{"compound": "tetragonal MgAl2Te4", "space_group": "I-4", "method": "N12", "lowest Γ-point phonon frequency excluding acoustic modes (imaginary reported as negative) [1/cm]": 56.38, "mean clamped-ion dielectric constant": 6.980, "n∞ (orientational average)": 2.642, "birefringence n∥ − n⊥ relative to the optic axis": 0.050}
{"compound": "GeIBr2", "space_group": "C2/m", "system": "at 2 GPa", "method": "r2SCAN+rVV10", "mean atomic volume [A^3/atom]": 32.4}
{"compound": "full-Heusler NbNi2Ga", "method": "HSE12s", "calculated E_gap [eV]": 0.00, "measured": "band gap 0 eV (a metal, no gap)"}
{"compound": "tetragonal NaBZrO4", "space_group": "I-4", "method": "HSE06", "remark": "without LO-TO splitting", "top zone-centre optical mode [1/cm]": 948}